First-principles data

SrCa5Sn3 [Imm2]; HSE; calculated bandgap: 1.02 eV
tetragonal BiNOTh2 [I-4m2]; r2SCANh; net spin moment: 0.00 μB/atom
Ba3BiMnF5 [P4/nmm]; r2SCAN+U; V/N: 22.4 Å³/atom
monoclinic AlBr3 [P21/c]; r2SCAN+D4; net spin moment: 0.00 μB/atom
BaRu2O7 [C2], bands: r2scan, kelvin: 600; r2SCAN+DMFT on the frontier bands at 600 K, paramagnetic; PM-phase bandgap Eg with the frontier bands treated in DMFT: 2.4 eV; long-lived local moment along one axis from paramagnetic DMFT on the frontier bands: 2 Bohr magnetons; instantaneous local moment √⟨m_z²⟩ from DMFT for the frontier bands: 1.97 Bohr magnetons
triclinic Li3O4RbTi [P-1]; HSE; calculated Eg^dir: 5.74 eV
rhombohedral La2Ni4Zn3 [R-3m]; GGA-PBE; shear modulus G: 33.6 GPa; Young's modulus of elasticity: 90 GPa
orthorhombic HMnO2 [Pnma]; PBEsol+DMFT at 600 K; spectral weight on magnetic ions normalised to the total at the poorer edge of the DMFT energy gap, assigned 0 if there is no gap or a broad band sets it: 69 %; mean long-time local moment on manganese in dynamical mean-field theory: 3.9 Bohr magnetons
MnTiO2F2 [Pmmm]; r2SCAN+U; net spin moment: 0.00 μB/atom
tetragonal MoO5V [P4/n]; HSE06+D3; E_f: -2.15 eV/atom
triclinic Fe5O12Ti3 [P1]; r2SCAN+U; calculated bandgap: 1.18 eV
tetragonal NbO3Rb [I4/m]; r²SCAN; V/N: 26.8 Å³/atom; vs measured: NbO3Rb (P-1): volume = 17.27 Å³/atom (diffraction)
Cu(NO3)2 [P21/c]; r²SCAN; V/N: 14.6 Å³/atom; vs measured: Cu(NO3)2 (Pmn21): volume = 12.92 Å³/atom (diffraction)
Sr4MnO5 [R-3m]; r²SCAN; maximum local moment m_max: 4.30 Bohr magnetons; magnetization: 0.00 T; energy advantage of parallel spin alignment over the best alternative arrangement: -68 meV per magnetic atom
triclinic BaGe3P2S4 [P1]; r2SCAN+rVV10; E_f: -0.64 eV/atom
orthorhombic Ga2IrRuY2 [Pmc21]; GGA-PBE; E_f: -0.69 eV/atom